{"compound": "TiVMn2B2", "space_group": "Fmm2", "method": "PBEsol", "longest distance from V to its first shell of neighbours [Å]": 2.797}
{"compound": "cubic hafnium oxide", "space_group": "No. 225", "method": "PBEsol", "energy relative to the P21/c structure [meV/atom]": 58.79}
{"compound": "Al5N3As2", "space_group": "I-4m2", "method": "PBE", "volume [Å³ per atom]": 15}
{"compound": "gamma-P3N5", "space_group": "Imm2", "system": "at 2 GPa", "method": "PET-OMat-S (machine-learned potential)", "volume [Å³ per atom]": 9, "lab value": "P3N5 (Imm2) at ambient pressure: volume 9.25 Å³/atom (diffraction)"}
{"compound": "rhombohedral lithium niobium bismuth oxide Li₂NbBiO₆", "space_group": "No. 148", "system": "(0001) biaxial strain, ε = +0.75%", "method": "PBE", "volume [Å³ per atom]": 12}
{"compound": "tetragonal lutetium scandium aluminum oxide Lu₂ScAlO₆", "space_group": "No. 87", "method": "PBEsol", "lattice constant a [Å]": 5.353, "lattice constant c [Å]": 7.582, "density [g/cm³]": 7.916, "mean distance to the nearest neighbour [Å]": 1.964}
{"compound": "hexagonal MnPtGa intermetallic", "space_group": "No. 194", "system": "(0001) plane strained biaxially by -2.4%, remaining dimensions unchanged", "method": "LDA", "mean distance to the nearest neighbour [Å]": 2.475, "shortest distance from Mn to its first shell of neighbours [Å]": 2.626, "longest distance from Mn to its first shell of neighbours [Å]": 2.736}
{"compound": "triclinic ordered Si₀.₅Ge₀.₅", "space_group": "No. 1", "method": "PBE", "volume [Å³ per atom]": 20}
{"compound": "tetragonal potassium cobalt oxide KCoO₄", "space_group": "No. 88", "method": "AM05", "remark": "doubtful", "hole mass (harmonic mean over directions) [m_e]": 5.591}
{"compound": "rhombohedral barium aluminum titanium oxide BaAl₂TiO₆", "space_group": "No. 155", "method": "LDA", "calculated band gap [eV]": 1.6}
{"compound": "tetragonal Y₂Se₂Te", "space_group": "No. 119", "method": "WC", "remark": "doubtful: it includes the strain energy of another functional's geometry", "formation energy [eV per atom]": -1.5}
{"compound": "sinoite (disilicon dinitride oxide)", "system": "-2% uniaxial deformation along [100]", "method": "SCAN", "remark": "doubtful", "hole mass (harmonic mean over directions) [m_e]": 2.829}
{"compound": "orthorhombic tin magnesium oxide Sn₂MgO₃", "space_group": "No. 67", "method": "LDA", "density of states within about 0.4 eV of the Fermi level [states/eV per atom]": 0.070}
{"compound": "tetragonal ordered W₀.₈₇₅Mo₀.₁₂₅", "space_group": "No. 115", "system": "-1.6% uniaxial deformation along [001]", "method": "EAM (force field)", "energy relative to the unstrained cell [meV/atom]": 5.986, "uniaxial stress, positive in tension [GPa]": -7.256}
{"compound": "monoclinic PbGe₃Se₄", "space_group": "No. 6", "system": "(001) plane strained biaxially by +3%, remaining dimensions unchanged", "method": "LDA", "mean electron effective mass [electron masses]": 0.27}
{"compound": "cubic LuNiBi intermetallic", "space_group": "No. 216", "system": "in the LuNiSb lattice", "method": "PET-OMat-S+D3(BJ) (machine-learned potential)", "longitudinal speed of sound in a polycrystal [km/s]": 4.199, "transverse speed of sound in a polycrystal [km/s]": 2.426, "elastic Debye temperature [K]": 297.1}
{"compound": "rhombohedral MgZnSiGeO₆", "space_group": "No. 146", "method": "PBEsol", "calculated band gap [eV]": 3.3}
{"compound": "tetragonal palladium selenide Pd₄Se", "space_group": "No. 114", "system": "+1% uniaxial deformation along [001]", "method": "PBE", "volume [Å³ per atom]": 16}
{"compound": "trigonal Sc₃B₅N₈", "space_group": "No. 156", "method": "PBE+D3(BJ)", "calculated band gap [eV]": 0.0}
{"compound": "In8P6AsSb", "space_group": "Cm", "system": "+1.12% shear strain between [001] and [010]", "method": "PBE", "mean distance to the nearest neighbour [Å]": 2.600, "shortest distance from In to its first shell of neighbours [Å]": 2.551, "longest distance from In to its first shell of neighbours [Å]": 2.814}
{"compound": "triclinic Li₂BiSbF₁₂", "space_group": "No. 2", "method": "PBE", "formation energy [eV per atom]": -2.4}
{"compound": "monoclinic lanthanum scandium tantalum oxide LaScTa₂O₈", "space_group": "No. 5", "method": "PBE", "mean electron effective mass [electron masses]": 1.47}
{"compound": "calcite-type aluminum orthoborate", "method": "GW (G0W0 from PBE)", "calculated band gap [eV]": 8.5}
{"compound": "MgCdZn4O6", "space_group": "P2/m", "method": "PBEsol", "bulk modulus [GPa]": 173}
{"compound": "monoclinic magnesium zinc chloride Mg₂ZnCl₆", "space_group": "No. 12", "method": "PBE+D3(BJ)", "bulk modulus [GPa]": 23}
{"compound": "4H-zinc sulfide", "space_group": "No. 186", "method": "PBE+D3(BJ)", "remark": "without LO-TO splitting", "highest zone-center phonon frequency [cm⁻¹]": 346, "lab value": "ZnS (F-43m): highest zone-centre phonon 278 cm⁻¹ (at 16 K, by Raman scattering)"}
{"compound": "trigonal copper zinc telluride CuZn₂Te₃", "space_group": "No. 156", "system": "pressurized to 2 GPa", "method": "PBEsol", "density of states within about 0.2 eV of the Fermi level [states/eV per atom]": 0.371}
{"compound": "TaSnS3Se", "space_group": "P3m1", "method": "PBE+D3(BJ)", "volume [Å³ per atom]": 21}
{"compound": "rock-salt cesium fluoride", "method": "r2SCAN", "calculated band gap [eV]": 6.1, "lab value": "band gap 10.0 eV"}
{"compound": "SbB5N6", "space_group": "Amm2", "method": "r2SCAN+rVV10", "density of states within about 0.4 eV of the Fermi level [states/eV per atom]": 0.184}
{"compound": "open-framework silicon (Si24)", "method": "HSE06", "calculated band gap [eV]": 1.1, "lab value": "band gap 1.3 eV (Si24, orthorhombic, direct, approximate value)"}
{"compound": "monoclinic copper gallium tungsten oxide CuGaW₂O₈", "space_group": "No. 3", "system": "(001) biaxial strain, ε = -1.5%", "method": "PBEsol", "volume [Å³ per atom]": 10}